{"compound": "Zn(BF4)F", "space_group": "C2/c", "method": "a hybrid's calculation of manganese's light (HSE06 ΔSCF on r2SCAN+U's structure, scaled to measurement)", "luminescence energy of divalent manganese [eV]": 2.13}